Calculated properties

HSE06 predicts that GaHf$_5$ in Cmmm (remark: doubtful: it includes the strain energy of another functional's geometry) has a heat of formation of -0.10 eV atom⁻¹.
AM05 gives CaGa$_6$Ni$_4$ in P$\bar{6}$m2 (remark: doubtful: it includes the strain energy of another functional's geometry) a heat of formation of -0.44 eV atom⁻¹.
MACE-MPA-0 (machine-learned potential) predicts that AuLaPd$_2$ in Pmma has a heat of formation of -0.76 eV atom⁻¹.
PBEsol gives strontium hafnate (SrHfO$_3$) in Cmcm a heat of formation of -3.27 eV atom⁻¹. Experimentally, SrHfO3 (Pnma) has a formation enthalpy of -1784 kJ/mol (298 K, Kubaschewski's thermochemical tables).
LDA predicts that Ag$_3$Co$_3$Cu in R3m (remark: doubtful: it includes the strain energy of another functional's geometry) has a heat of formation of 0.35 eV atom⁻¹.
r2SCAN+SOC predicts that Fr2TaCl6 in Fm-3m has a heat of formation of -1.92 eV atom⁻¹.
MACE-MPA-0 (machine-learned potential) predicts that molybdenum triselenide (MoSe$_3$) in Cmcm (remark: doubtful: it includes the strain energy of another functional's geometry) has a heat of formation of 0.00 eV atom⁻¹.
rev-vdW-DF2 predicts that Sn3GeO4 in P1 has a heat of formation of -1.41 eV atom⁻¹.
PET-OMat-S (machine-learned potential) gives cesium calcium iodide (CsCaI$_3$) in R$\bar{3}$c a heat of formation of -1.73 eV atom⁻¹.
r2SCAN+D3(BJ)+SOC gives MgZrSe2 in P63/mmc (remark: doubtful: it includes the strain energy of another functional's geometry) a heat of formation of -1.47 eV atom⁻¹.
r²SCAN predicts that Na2ThAs2 in P-3m1 has a heat of formation of -1.06 eV atom⁻¹.
PBEsol gives Ag3Pd2Sn in C2 a heat of formation of -0.18 eV atom⁻¹.
PBEsol predicts that Al$_3$GaInO$_8$ in Cm has a heat of formation of -2.38 eV atom⁻¹.
MS1 gives CsLiPbSe$_2$ in C2/m (remark: doubtful: it includes the strain energy of another functional's geometry) a heat of formation of -0.99 eV atom⁻¹.
SG4 predicts that Mg$_4$PbPd$_6$Sn in C2/m has a heat of formation of -0.62 eV atom⁻¹.
PBEsol predicts that SrMn2F6 in C2/m (remark: not the ground state) has a heat of formation of -2.78 eV atom⁻¹.
HSE06 predicts that Sr4MgZnSb2As2 in Cm has a heat of formation of -1.08 eV atom⁻¹.
r²SCAN gives tetragonal scheelite BiVO4 in I41/a a heat of formation of -2.12 eV atom⁻¹.
r2SCAN+SOC predicts that MoRuV in P4/nmm (remark: doubtful: it includes the strain energy of another functional's geometry) has a heat of formation of -0.14 eV atom⁻¹.
r²SCAN gives RhSb$_2$Sr$_6$ in P$\bar{6}$2m a heat of formation of -0.73 eV atom⁻¹.
PBEsol gives Mg$_3$RuSc$_4$ in P4/mmm a heat of formation of -0.20 eV atom⁻¹.
HSE06+D3(BJ) gives an ultrathin sheet of Bi$_2$In$_2$Sb$_2$Te$_9$ in C2/m (1 layer) (remark: doubtful: it includes the strain energy of another functional's geometry) a heat of formation of -0.11 eV atom⁻¹.
PET-OMat-S (machine-learned potential) gives Au$_2$Co$_2$Cu$_4$Ru in Immm a heat of formation of 0.22 eV atom⁻¹.
LDA gives an ultrathin sheet of I$_6$Li$_2$Se in R$\bar{3}$ (1 layer) (remark: doubtful: it includes the strain energy of another functional's geometry) a heat of formation of -0.85 eV atom⁻¹.
PET-OMAD-S (machine-learned potential) predicts that AsBi$_3$Li$_4$Mg$_4$ in P$\bar{4}$3m has a heat of formation of -0.50 eV atom⁻¹.
r2SCAN-L gives HfMnSb$_2$ in P$\bar{3}$m1 (remark: doubtful: it includes the strain energy of another functional's geometry) a heat of formation of -0.37 eV atom⁻¹.
LDA predicts that MoS$_3$SeTe$_2$W$_2$ in Cm (remark: doubtful: it includes the strain energy of another functional's geometry) has a heat of formation of -0.72 eV atom⁻¹.
r2SCAN+rVV10 predicts that Ge$_7$SnTe$_4$ in Cm has a heat of formation of 0.02 eV atom⁻¹.
r²SCAN gives SSc$_6$Se$_5$ in C2/m a heat of formation of -1.90 eV atom⁻¹.
PBEsol predicts that Ag$_4$Pd$_3$PtRh$_4$ in Cm has a heat of formation of 0.12 eV atom⁻¹.
HSE06 predicts that copper zinc silicon sulfide (Cu$_2$ZnSiS$_4$) in Pmn2$_1$ has a heat of formation of -0.71 eV atom⁻¹.
r²SCAN predicts that Mg3V2O8 in Cmce (remark: doubtful: it includes the strain energy of another functional's geometry) has a heat of formation of -2.88 eV atom⁻¹.